Computed values

Task: estimate the BEEF-vdW result for BaFeSi4O10 in P4/ncc.
Answer: magnetic moment per atom 0.2 μB/atom

Q: What does PBE+U give for NiSO4·H2O in C2/c?
A: The shear modulus of a randomly oriented polycrystal is 32.4 GPa, the isotropic Young's modulus is 82.0 GPa, the polycrystalline Poisson's ratio ν is 0.267, the stiffness matrix element C11 is 144 GPa, the stiffness matrix element C12 is 61.6 GPa and the stiffness matrix element C13 is 32.2 GPa.

Q: What does PET-OMATPES (a learned potential that was trained on r²SCAN), at its own relaxed structure and not DFT's give for beta-LiAl?
A: The cell volume per atom is 16 A^3/atom.

Q: What does BLYP give for Sr2SnSe5 in P21212?
A: The calculated E_gap is 0.8 eV.

Measurements on Mg (P63/mmc) find a highest zone-centre phonon of 7.23 THz (hcp, 290 K, Γ3+ mode, from force-constant fit to measured phonon data).
Task: estimate the hybrid DFT (HSE06) result for hexagonal close-packed Mg (remark: without LO-TO splitting).
Answer: highest Γ-point phonon frequency 260 cm⁻¹

Q: What does CAM-B3LYP give for Ga2SnGeS6 in Fdd2 (on the r2SCAN+rVV10 structure)?
A: The calculated E_gap is 4.9 eV.

In the lab, ZrN (Fm-3m) shows a C11 of 471 GPa (295 K, neutron scattering) and a C44 of 138 GPa (rock salt).
Task: estimate the DFT (r2SCAN) result for cubic ZrN.
Answer: stiffness matrix element C11 554 GPa, stiffness matrix element C33 554 GPa, stiffness matrix element C44 126 GPa and stiffness matrix element C66 126 GPa

Task: estimate the RPBE result for KV2O4(IO3)3 in Ima2 (remark: it relaxed far from the starting structure).
Answer: enthalpy of formation -1.0 eV atom⁻¹